Calculated properties

DFT (r2SCAN) predicts that HfW2 (space group No. 194) has a volume of 18.2 Å^3/atom. As measured, HfW2 (Fd-3m) has a volume of 18.23 Å³/atom (diffraction).
DFT (PBEsol) predicts that CaO (-1.2% uniaxial strain along [110]) has a volume of 13.5 Å^3/atom. Experiment gives unstrained CaO (Fm-3m) a volume of 13.91 Å³/atom (diffraction).
hybrid DFT (HSE06) gives V4Pd (space group Fmmm) (at 8 GPa) a volume of 13.0 Å^3/atom.
DFT (PBEsol) gives SrZn2Te3 (space group No. 164) a volume of 26.8 Å^3/atom.
DFT (LDA) predicts that α-MoTe2 (+1.5% biaxial strain in the (11-20) plane) has a volume of 24.7 Å^3/atom. Measurements on unstrained MoTe2 (P63/mmc) find a volume of 24.96 Å³/atom (diffraction).
DFT (PBEsol) predicts that U2PdC2 (space group I4/mmm) has a volume of 15.0 Å^3/atom.
hybrid DFT (HSE06) gives In2TeSe (space group Fmmm) (-2.25% biaxial strain in the (010) plane) a volume of 30.1 Å^3/atom.
DFT (PBEsol) predicts that HfZr2VN4 (space group No. 5) has a volume of 11.0 Å^3/atom.
DFT (r2SCAN) gives scheelite-type LuVO4 (space group I41/a) (-3.6% biaxial strain in the (110) plane) a volume of 11.0 Å^3/atom. Experimentally, unstrained LuVO4 (I41/amd) has a volume of 12.80 Å³/atom (298 K, diffraction).
DFT (PBEsol) predicts that ZrSiO4 (space group No. 141) (+2% biaxial strain in the (110) plane) has a volume of 11.1 Å^3/atom. Measurements on unstrained ZrSiO4 (I41/amd) find a volume of 10.88 Å³/atom (diffraction).
DFT (PBEsol) gives PtRu (space group No. 166) a volume of 14.1 Å^3/atom.
MACE-MPA-0+D3(BJ) (machine-learned potential) gives CsLiTeBr4Cl2 (space group No. 5) a volume of 36.0 Å^3/atom.